Formula & Space group & System & Method & Remark & Result & observed \\
\hline
In$_2$GaPSb$_2$ & #119 & [001] axis strained uniaxially by +2% & optB86b-vdW & - & V/N 30 Å³/atom & - \\
PbB$_2$GeO$_6$ & #148 & (0001) in-plane biaxial strain of -3% & PBEsol & - & energy difference ΔE with respect to the unstrained lattice 16.45 meV atom⁻¹; mean in-plane stress (negative in compression) -7.746 GPa & - \\
AgCd & P-6m2 & - & revPBE & - & V/N 20 Å³/atom & AgCd (Pm-3m): volume = 18.46 Å³/atom (diffraction) \\
Mn2NiAuSb2 & R3m & - & r2SCAN & - & net magnetic moment μ 1.5 μB per atom & - \\
Sb$_2$S$_2$Te & #139 & at p = 3 GPa & PBE & - & calculated electronic band gap 0.0 eV & - \\
ScInAlN$_3$ & #156 & [11-20] axis strained uniaxially by +1.5% & MACE-MPA-0 (machine-learned potential) & - & V/N 11 Å³/atom & - \\
NbW$_2$Ge$_3$Si$_3$ & #107 & - & r2SCAN & - & a-axis length 3.285 angstrom; c-axis lattice parameter 24.35 angstrom; theoretical density 9.640 g/cc; average nearest-neighbor distance 2.652 angstrom; min. W–1NN distance 2.646 angstrom; longest W bond length in the first coordination shell 2.757 angstrom & - \\
BVO$_4$ & #82 & at p = 6 GPa & r2SCAN & - & a-axis length 4.298 angstrom; c-axis lattice parameter 7.237 angstrom; theoretical density 3.124 g/cc; average nearest-neighbor distance 1.501 angstrom; min. V–1NN distance 1.706 angstrom; longest V bond length in the first coordination shell 1.706 angstrom & - \\
MnVN2Br2 & P-6m2 & +1.5% biaxial strain in the (0001) plane & r2SCAN & - & density of states within about 0.2 eV of the Fermi energy 0.372 states/eV per atom; degree of spin polarisation around E$_F$ 80.39 %; largest single-site spin moment (m$_{max}$) 4.396 μB & - \\
SnSi$_2$O$_6$ & #5 & (100) in-plane biaxial strain of -2.4% & revPBE+D3(BJ) & - & electron effective mass m* 0.57 mₑ & - \\
Mg6SnS4Te3 & Immm & +1% biaxial strain in the (001) plane & PBEsol & - & a-axis length 3.927 angstrom; b-axis lattice constant 5.800 angstrom; c-axis lattice parameter 27.51 angstrom; theoretical density 4.111 g/cc; average nearest-neighbor distance 2.670 angstrom; min. Mg–1NN distance 2.561 angstrom & - \\
NiAg & #194 & - & PBE & - & average band velocity magnitude at E$_F$ 3.066 10⁵ m/s; largest single-site spin moment (m$_{max}$) 0.319 μB & - \\
CeAuSn & #186 & [0001] axis strained uniaxially by +2% & PBEsol & - & mean lateral strain ε$_{lat}$ -0.481 % & - \\
Ti$_4$AlC$_2$As & #187 & [1-100] axis strained uniaxially by +3% & LDA & - & density of states within about 0.2 eV of the Fermi energy 0.519 states/eV per atom & - \\
hafnium molybdenum selenide HfMoSe4 & - & two-dimensional crystal & PBE & - & formation energy from the elements -0.8 eV atom⁻¹ & - \\
SrCdDySbO6 & F-43m & - & MACE-MPA-0 (machine-learned potential) & without LO-TO splitting & maximum zone-center phonon frequency (no LO-TO splitting) 780 cm^-1 & - \\